Simulation summary

With PET-OMAD-S (machine-learned potential), we obtain for ordered Al<sub>0.25</sub>In<sub>0.75</sub>Te (space group Pm-3m) an energy of formation of -0.3 eV per atom. With rVV10, we obtain for Bi1 S4 Sb3 Te2 (space group Cm) (remark: doubtful: the cell and its end members may not have kept one structure) an energy of mixing from Bi2S2Te and Sb2S2Te in the R3m structure of -8.499 meV/atom. With DFT-PBEsol, we obtain for Bi1 Ca1 Cd1 K2 Sb1 (space group I2<sub>1</sub>2<sub>1</sub>2<sub>1</sub>) a volume of 34 Å³ per atom. Calculations on LaAuGa6 (space group P4/mmm) with hybrid DFT (HSE06) yield a bulk modulus of 81 GPa. Calculations on Cu2 Ru1 (space group Cmcm) with MACE-MPA-0 (machine-learned potential) yield a volume of 13 Å³ per atom. Calculations on Ru1 W3 (space group Pm-3n) with DFT-PBEsol yield a density of states within about 0.2 eV of the Fermi level of 1.039 states/eV per atom, a shear modulus (Hill average) of 139.8 GPa, a Young's modulus (Hill average) of 367.1 GPa, an elastic constant C11 of 624.9 GPa, an elastic constant C12 of 178.1 GPa and an elastic constant C44 of 101.2 GPa. Calculations on Cd1 Se4 Te1 Zn4 (space group R3m) (-1.6% biaxial strain in the (11-20) plane) with SOGGA yield an energy relative to the unstrained cell of 4.210 meV/atom and a mean in-plane stress, positive in tension of -1.658 GPa. Calculations on KRbCa2AsSb (space group P4mm) with PET-OMAD-S (machine-learned potential) yield an energy of formation of -0.8 eV per atom. Calculations on Au1 Ir1 Ni1 Ta1 (space group I-4m2) with DFT (r2SCAN) yield a lowest optical phonon at the zone centre (negative if imaginary) of 100.2 cm⁻¹. Calculations on Al1 Ta2 (space group I4/mmm) with SOGGA yield a volume of 17 Å³ per atom. Calculations on Ca1 Cu1 La1 Ni1 (space group Amm2) with DFT-PBEsol yield a calculated band gap of 0.0 eV. With PET-OMAD-S (machine-learned potential), we obtain for Ba1 Ge1 H1 In1 (space group P3m1) a volume of 23 Å³ per atom. With DFT-PBEsol, we obtain for Cu1 Ir1 Rh1 Si1 (space group F-43m) an energy of formation of -0.5 eV per atom. Calculations on Pd1 Pt1 Sn4 (space group P4/mmm) with DFT-PBEsol yield a resistivity at 300 K of 12 μΩ cm. With DFT (LDA), we obtain for Hf1 Mg1 O6 Sc2 (space group R-3) (remark: without LO-TO splitting) a top optical phonon of 676 cm⁻¹. With HISS, we obtain for CH<sub>2</sub>N<sub>4</sub> (space group P1) (at 4 GPa) a calculated smallest direct gap of 7.118 eV. With hybrid DFT (HSE06), we obtain for Cs4 Li2 Na2 Se3 Te1 (space group Fmm2) a calculated band gap of 3.1 eV. With DFT-PBEsol, we obtain for Ir1 Ru3 (space group Cmmm) a density of states within about 0.2 eV of the Fermi level of 0.916 states/eV per atom, a mean Fermi velocity of 6.591 10⁵ m/s, a Drude plasma energy (mean over directions) of 9.738 eV and a resistivity times mean free path, ρλ (mean over directions) of 4.126 10⁻¹⁶ Ω m². With hybrid DFT (HSE06), we obtain for Mg1 O3 Zn2 (space group I-4m2) (-2% biaxial strain in the (001) plane) a calculated band gap of 3.2 eV. In the lab, Mg1 O3 Zn2 (alloy, P63mc) shows a band gap of 3.99 eV (film, optical transmission). Calculations on Cu1 Pt1 W2 (space group Pmmm) with DFT-PBEsol yield an energy of formation of 0.1 eV per atom. With hybrid DFT (HSE06), we obtain for Ga1 H4 Rb1 (space group F-43m) (+1% biaxial strain in the (111) plane) a calculated smallest direct gap of 6.078 eV. Calculations on K1 N3 (space group R-3m) with HSEsol yield a calculated smallest direct gap of 5.781 eV. With DFT (r2SCAN), we obtain for Mg4GeS5 (space group I4) a bulk modulus of 73 GPa. Calculations on Au2 Pd1 Sn4 (space group R-3m) (+3% uniaxial strain along [0001]) with hybrid DFT (HSE06) yield a lowest optical phonon at the zone centre (negative if imaginary) of 28.61 cm⁻¹. With DFT-PBEsol, we obtain for Ca1 Ir1 Zr1 (space group P4/nmm) (remark: without LO-TO splitting) a top optical phonon of 225 cm⁻¹. Calculations on Al5 Rh1 Y1 (space group P4/mmm) with DFT-PBEsol yield an elastic constant C33 of 205.2 GPa, an elastic constant C44 of 70.97 GPa, a Poisson's ratio (Hill average) of 0.219, a longitudinal speed of sound in a polycrystal of 6.673 km/s, a transverse speed of sound in a polycrystal of 4.004 km/s and an elastic Debye temperature of 505.7 K. With DFT (r2SCAN), we obtain for CdSe (space group R3m) a volume of 29 Å³ per atom. Measurements on CdSe (P63mc) find a volume of 28.05 Å³/atom (diffraction). Calculations on Ge5 S1 Se1 Te3 (space group R3m) with DFT (r2SCAN) (remark: doubtful: two programs disagree under PBEsol) yield a volume of 34 Å³ per atom. Calculations on Ge1 Se1 Te1 Y3 (space group C2) with DFT-PBEsol yield a volume of 25 Å³ per atom. Calculations on Ag2SnPbBr6 (space group Cm) (-1% biaxial strain in the (001) plane) with SevenNet-0 (machine-learned potential) yield an energy relative to the unstrained cell of 0.380 meV/atom and a mean in-plane stress, positive in tension of -0.161 GPa. With DFT-PBEsol, we obtain for Co1 Rh5 (space group P4/mmm) a lattice constant a of 2.659 Å, a lattice constant c of 11.06 Å, a density of 12.18 g/cm³ and a mean distance to the nearest neighbour of 2.606 Å. Calculations on MoCu3Zn2 (space group P4/mmm) with DFT (r2SCAN) yield a density of states within about 0.2 eV of the Fermi level of 0.427 states/eV per atom, a Drude plasma energy (mean over directions) of 6.997 eV, a Drude plasma energy (in the basal plane) of 7.676 eV, a Drude plasma energy (along c) of 5.387 eV, a resistivity times mean free path, ρλ (mean over directions) of 8.029 10⁻¹⁶ Ω m² and a resistivity times mean free path, ρλ (in the basal plane) of 6.829 10⁻¹⁶ Ω m².